With PET-MAD-S 1.6 (machine-learned potential), we obtain for Sc7Ge2Te2 (Imm2) a cell volume per atom of 22.4 Å^3/atom. Calculations on SnCrCu<sub>2</sub>Se<sub>4</sub> (I-42m) with DFT (r2SCAN) yield a ρ<sub>calc</sub> of 5.415 g/cm^3, a mean nearest-neighbor separation of 2.447 Å, a unit cell dimension a of 5.739 Å, a c of 11.43 Å and a mean bond length between the Sn site and its 4 nearest neighbours of 2.601 Å. Calculations on Al<sub>2</sub>Ga<sub>4</sub>As<sub>3</sub>P<sub>3</sub> (P3m1) with DFT (r2SCAN) (remark: doubtful) yield a CBM effective mass of 0.36 m₀. With r²SCAN0, we obtain for H<sub>4</sub>MnAs<sub>3</sub>NS<sub>6</sub> (R3) (+1.5% (0001) biaxial strain) a largest local spin magnetic moment μ<sub>spin</sub> of 4.611 μ_B. Calculations on Co<sub>7</sub>Cr (P-6m2) with DFT-LDA (remark: doubtful) yield a lowest zone-center optical phonon frequency (negative if imaginary) of 129.3 cm^-1. With r²SCAN+rVV10, we obtain for ZrSn<sub>3</sub>O (Pm-3m) an E<sub>f</sub> of -0.45 eV atom⁻¹. With DFT-LDA, we obtain for RhNaSe<sub>2</sub> (R-3m) a cell volume per atom of 19.7 Å^3/atom. With HSE03, we obtain for AlInMn<sub>2</sub> (P4/mmm) (remark: doubtful: the cells may differ in a second way, such as a distortion that only some of them made, so their differences needn't come from the stated change) a largest local spin magnetic moment μ<sub>spin</sub> of 3.681 μ_B. Calculations on TiS (I4<sub>1</sub>md) with DFT (PBEsol) yield a cell volume per atom of 14.3 Å^3/atom. In the lab, TiS (R-3m) shows a volume of 14.86 Å³/atom (diffraction). Calculations on Al<sub>2</sub>In<sub>3</sub>N<sub>3</sub>Sb<sub>2</sub> (Imm2) with DFT (r2SCAN) yield a ρ<sub>calc</sub> of 5.793 g/cm^3, a mean nearest-neighbor separation of 2.263 Å, a unit cell dimension a of 3.803 Å, a length of lattice vector b of 3.820 Å, a c of 26.99 Å and a mean bond length between the N site and its 4 nearest neighbours of 2.157 Å. With DFT (PBEsol), we obtain for ZrPt<sub>8</sub> (I4/mmm) (in the Pt<sub>8</sub>Al lattice) a density of electronic states g(E) within roughly 0.2 eV on either side of the Fermi level of 0.861 states/eV per atom. Calculations on V<sub>2</sub>Sr<sub>3</sub>O<sub>8</sub> (R-3m) with B1WC yield a theoretical bandgap energy of 5.22 eV. In the lab, it shows an optical gap of 3.85 eV (rhombohedral, fundamental absorption boundary, optical absorption).